Simulation summary

Q: What does HSE12s give for delafossite PdCoO2 (R-3m) (+4.5% shear strain between [1-100] and [0001])?
A: The density of states within about 0.2 eV of the Fermi level is 0.071 states/eV per atom, the energy relative to the unstrained cell is 4.580 meV/atom and the shear stress is 3.252 GPa.

Q: What does GW (G₀W₀@HSE06) give for C1 Ge1 O4 (I4̄)?
A: The theoretical band gap is 8.6 eV.

Q: What does SOGGA11 give for In2 S2 Sc1 Si1 (C2/c) (at 1 GPa)?
A: The volume is 21 Å³/atom.

Task: estimate the sX-LDA result for As1 Be2 P3 Si2 (C2).
Answer: theoretical smallest direct gap 1.406 eV and hole mass (harmonic mean over directions) 0.283 m_e

Q: What does r2SCAN give for ZnO (R3m)?
A: The volume is 12 Å³/atom.
When ZnO (P63mc) is measured, the volume is 11.80 Å³/atom (diffraction).

Q: What does PBEsol give for Co2 Fe1 Ru1 Y4 (Pm) (-0.75% isotropic strain within the (010) plane)?
A: The lattice constant a is 5.389 Å, the lattice constant b is 3.916 Å, the lattice constant c is 7.917 Å, the density is 6.539 g/cm³, the mean distance to the nearest neighbour is 2.537 Å and the shortest distance from Fe to its first shell of neighbours is 2.208 Å.

Task: estimate the rev-vdW-DF2 result for Sn2Zn2TeSSe2 (P3m1) (at 2 GPa).
Answer: volume 26 Å³/atom

Task: estimate the r2SCAN result for Fe4 Re1 V1 (F4̄3m) (+1% isotropic strain within the (001) plane) (remark: doubtful).
Answer: density of states within about 0.2 eV of the Fermi level 0.928 states/eV per atom, spin polarisation near the Fermi level -4.71 %, largest spin moment on one atom 2.689 μB, orbital moment of the most magnetic element 0.059 μB, energy relative to the unstrained cell 2.573 meV/atom and mean in-plane stress, positive in tension 3.333 GPa

Task: estimate the PET-OMat-S (machine-learned potential) result for Co2 Fe1 Zn3 (Cmmm).
Answer: energy of formation 0.0 eV/atom

Task: estimate the PBEsol+SOC result for L12 TiCo₃ (Pm3̄m) (under uniaxial strain of +1.5% in the [111] direction, other dimensions fixed).
Answer: density of states within about 0.2 eV of the Fermi level 1.288 states/eV per atom, largest spin moment on one atom 1.010 μB and largest orbital moment on one atom, in size 0.052 μB

Q: What does r2SCAN give for Mg1 Se6 Sn5 (C2/m)?
A: The volume is 27 Å³/atom.

Q: What does r2SCAN give for BiSb3S3Te3 (Imm2) (at 2 GPa)?
A: The lattice constant a is 3.810 Å, the lattice constant b is 5.740 Å, the lattice constant c is 24.69 Å, the density is 6.477 g/cm³, the mean distance to the nearest neighbour is 2.816 Å and the shortest distance from Te to its first shell of neighbours is 2.870 Å.

Q: What does PBEsol give for Cd2 Ge3 O8 (C2/m) (under uniaxial strain of +2.4% in the [100] direction, other dimensions fixed)?
A: The mean electron mass is 0.22 m_e.

Task: estimate the GW (G₀W₀@PBE) result for ε-FeSi.
Answer: theoretical smallest direct gap 0.298 eV
When FeSi (P213) is measured, the smallest direct gap is 0.07 eV (cubic FeSi (B20), single crystal, 7 K, spectroscopic ellipsometry).

Task: estimate the optB88-vdW result for C1 O1 S1 (R3m) (at 4.5 GPa).
Answer: lowest optical phonon at the zone centre (negative if imaginary) 181.5 cm⁻¹

Task: estimate the PBEsol result for Cd2 Lu1 O6 Sb1 (C2/m) (in the Ca₂LuSbO₆ lattice).
Answer: onset of strong absorption (10 per μm) 3.208 eV, reflectance at 589 nm 17.12 %, refractive index at 589 nm 2.398, extinction coefficient at 589 nm 0.163, refractive index at 193 nm 2.516 and extinction coefficient at 193 nm 0.807